## MgPt4Zn3 (space group I4/mmm)
PET-OMAD-S (machine-learned potential) results
mean atomic volume: 14 A^3/atom

## InB3NP3 (space group Pm, #6), at p = 9 GPa
PBEsol results
mean atomic volume: 12 A^3/atom

## cubic perovskite RbCaH3, (001) plane strained biaxially by +0.8%
PBEsol results
mean atomic volume: 18 A^3/atom
experimental value: unstrained RbCaH3 (Pm-3m): volume 18.80 Å³/atom (diffraction)

## chalcopyrite AgAlSe2, uniaxial strain ε = +1% along [001]
MS0 results
mean atomic volume: 25 A^3/atom
experimental value: unstrained AgAlSe2 (I-42d): volume 23.83 Å³/atom (diffraction)

## C2H6Zn (space group P2_1/c, #14), at p = 6 GPa
r²SCAN+rVV10 results
mean atomic volume: 7 A^3/atom

## Ca2Au4GaGe3 (space group P-4m2)
PET-OMat-S (machine-learned potential) results
mean atomic volume: 21 A^3/atom

## ordered PtTiMo0.5W0.5S6 (space group C2, #5)
rev-vdW-DF2 results
mean atomic volume: 19 A^3/atom

## Ag3Pd2Sn (space group C2, #5), at p = 5 GPa
r2SCAN results
mean atomic volume: 16 A^3/atom

## Ir6LiAl5 (space group Cmmm, #65)
r2SCAN results
mean atomic volume: 13 A^3/atom

## LaPtGaN (space group P4/nmm, #129), uniaxial strain ε = +2.4% along [100]
r2SCAN results
mean atomic volume: 18 A^3/atom

## Hf3Ti3Ni4Zn2 (space group I4/mmm), I4/mmm order with 100% unlike pairs
r2SCAN results
mean atomic volume: 15 A^3/atom

## MnCu2Ga (space group F-43m)
r2SCAN results
mean atomic volume: 13 A^3/atom